Calculated properties

compound; space group; system; theory; remark; result; measured
rock-salt ZnO; Fm-3m; +1.6% biaxial strain in the (001) plane; PBE+D3(BJ); -; m_e* 0.17 m0; unstrained ZnO (P63mc): electron mass = 0.27 m_e (mean value)
zinc-blende ZnS; F-43m; -3.6% biaxial strain in the (001) plane, other dimensions held; Stillinger-Weber (force field); without LO-TO splitting; top zone-centre optical mode 505 cm^-1; unstrained ZnS (F-43m): highest zone-centre phonon = 277.5 cm⁻¹ (16 K, Raman scattering)
ZnLaScO4; I4mm; -; SevenNet-l3i5 (machine-learned potential); -; volume 12.9 A^3/atom; -
CsMgF3; Pm-3m; -; LAK; -; volume 14.8 A^3/atom; -
ordered WS1.5Se0.5; -; two-dimensional crystal; LDA+SOC; doubtful: it includes the strain energy of another functional's geometry; E_f -0.84 eV atom⁻¹; -
ordered W0.5Mo0.5; Cmmm; -; LAK; -; "density of states within about 0.2 eV of the Fermi energy 0.440 states/eV per atom; mean carrier speed at the Fermi energy 8.296 10⁵ m/s"; -
HfTi2VO8; P-4m2; -; vdW-DF2; -; computed bandgap energy 0.00 eV; -
niobium disulphide (NbS2); -; two-dimensional crystal; DFT-PBEsol; -; work function φ 6.27 eV; -
Mo2Cu; Fm-3m; -; DFT-PBE; -; "theoretical density 8.659 g cm⁻³; mean nearest-neighbor separation 2.515 Å; unit cell dimension a 5.808 Å; mean bond length between the Cu site and its 8 nearest neighbours 2.515 Å"; -
zirconium(III) chloride (ZrCl3); P63/mcm; (11-20) biaxial strain, ε = +2%; PBE+D3(BJ); -; strain component in the direction normal to (11-20) -0.829 %; -
lead(II) selenate (PbSeO4); C2/c; -; SevenNet-l3i5 (machine-learned potential); -; volume 16.6 A^3/atom; PbSeO4 (Pnma): volume = 14.37 Å³/atom (diffraction)
Sc2YBN4; P3m1; at a pressure of 8 GPa; DFT-PBEsol; -; "unit cell dimension a 3.369 Å; c-axis length 10.24 Å; theoretical density 4.051 g cm⁻³; mean nearest-neighbor separation 1.892 Å; mean bond length between the Y site and its 4 nearest neighbours 2.155 Å"; -
Fe2CoBO5; P-1; -; PBE+U; -; E_f -1.87 eV atom⁻¹; -
Y3ScO6; P3m1; using the La3ScO6 cell parameters; DFT-r2SCAN; -; m_e* 1.28 m0; -
Sc2In2AlBN6; Cm; -; DFT-PBE; -; m_e* 0.24 m0; -
ZrRuSi; P-62m; -; DFT-r2SCAN; -; computed bandgap energy 0.00 eV; band gap = 0 eV (Fe2P type, a metal, no gap)